Computed values

We ran hybrid DFT (HSE06) on a random substitutional alloy of Ba5Nb3TaO15 [P-3m1] and found that its calculated band gap is 4.18 eV.
We ran hybrid DFT (HSE06) on a random alloy of Y2Mo1.75Ti0.25O7 [I41/a] and found that its calculated band gap is 1.13 eV.
When a random substitutional alloy of GdAl0.75V0.25O3 [Pnma] is calculated with hybrid DFT (HSE06), the calculated band gap is 2.95 eV.
When IrO2 [Pa-3] is calculated with DFT (r2SCAN), the calculated band gap is 0.00 eV. When IrO2 (rutile, P42/mnm) is measured, the band gap is 0 eV (metallic, no gap).
When a random alloy of Hg0.745Mg0.255S [F-43m] is calculated with hybrid DFT (HSE06), the calculated band gap is 1.21 eV.
When F7TcTl3 [Cm] is calculated with r²SCAN+rVV10, the calculated band gap is 2.66 eV.
We ran hybrid DFT (HSE06) on a random substitutional alloy of Cu0.917Ni0.083Nb2O6 [Pbcn] and found that its calculated band gap is 3.44 eV.
When a random substitutional alloy of Sn0.889Ge0.111 [Fd-3m] is calculated with hybrid DFT (HSE06), the calculated band gap is 0.00 eV.
We ran hybrid DFT (HSE06) on a random substitutional alloy of GaP0.111Sb0.889 [F-43m] and found that its calculated band gap is 0.91 eV.
We ran DFT (r2SCAN) on Ba3O5Si [I4/mcm] and found that its calculated band gap is 4.01 eV.
We ran DFT (r2SCAN) on ordered Sc3.5Ga1.5N [Cmmm] and found that its calculated band gap is 0.00 eV.
When 4H-NbSe2 [P-6m2] is calculated with r²SCAN+rVV10, the calculated band gap is 0.00 eV. Experiment gives NbSe2 (P-6m2) a band gap of 0 eV (a metal, no gap).